DFT results

CuGe3Si (space group P-3m1) was studied in SCAN, where its volume equals 19.6 Å³ per atom. ZnMg3O4 (space group #8) was studied in r2SCAN+rVV10, where its volume equals 11.7 Å³ per atom. Within r2SCAN meta-GGA, AuSiP (space group #186) is found to have a volume of 20.3 Å³ per atom. Al2Re3B (space group #213) was studied in r2SCAN meta-GGA, where its volume equals 13.1 Å³ per atom. Within r2SCAN meta-GGA, Nd2Ge2O7 (space group #227) is found to have a volume of 11.9 Å³ per atom. AlSiSe (space group #166) was studied in r2SCAN+rVV10, where its volume equals 23.4 Å³ per atom. Within r2SCAN meta-GGA, Bi2Sn2Ba (space group #166) is found to have a volume of 36.6 Å³ per atom. Within r2SCAN meta-GGA, Cu2LaO4 (space group #65) is found to have a volume of 13.4 Å³ per atom. Within r2SCAN+U, RhFeLa2O6 (space group #14) is found to have a volume of 12.3 Å³ per atom. Within r2SCAN+rVV10, TlBa4Pb2InO12 (space group R-3) is found to have a volume of 15.3 Å³ per atom. Within r2SCAN meta-GGA, Gd2CF2 (space group P-3m1) is found to have a volume of 15.4 Å³ per atom. In experiments on GaTi3 (P63/mmc), the volume is 16.54 Å³/atom (diffraction). D019 GaTi3 (space group #194) was studied in r2SCAN meta-GGA, where its volume equals 16.2 Å³ per atom. Within HSE06 hybrid DFT, Sr3In2O6 (space group I4/mmm) is found to have a volume of 15.7 Å³ per atom. Within r2SCAN+D4, GeNbOI4F (space group #5) is found to have a volume of 30.1 Å³ per atom. Within r2SCAN+rVV10, MgPt2Ga2 (space group P-3m1) is found to have a volume of 16.7 Å³ per atom. IrMn3 (space group #194) was studied in r2SCAN meta-GGA, where its volume equals 14.1 Å³ per atom. GaLaN2 (space group #33) was studied in r2SCAN meta-GGA, where its volume equals 15.7 Å³ per atom. ZrCa4N3 (space group #11) was studied in r2SCAN meta-GGA, where its volume equals 19.6 Å³ per atom. As measured, SiO2 (P3221) has a volume of 12.55 Å³/atom (diffraction). SiO2 (space group R-3c) was studied in r2SCAN meta-GGA, where its volume equals 11.7 Å³ per atom. Within r2SCAN+rVV10, Zn2MgP2 (space group #43) is found to have a volume of 18.7 Å³ per atom. Th3YSi8 (space group #115) was studied in DFT (PBEsol), where its volume equals 19.7 Å³ per atom. Sc3O2N (space group #164) was studied in r2SCAN meta-GGA, where its volume equals 11.1 Å³ per atom. When AlNdO3 (R-3c) is measured, the volume is 10.69 Å³/atom (diffraction). cubic AlNdO3 was studied in r2SCAN meta-GGA, where its volume equals 10.5 Å³ per atom. Within HSE06+D3, Ga6W7P6O24Te14 (space group #143) is found to have a volume of 18.5 Å³ per atom.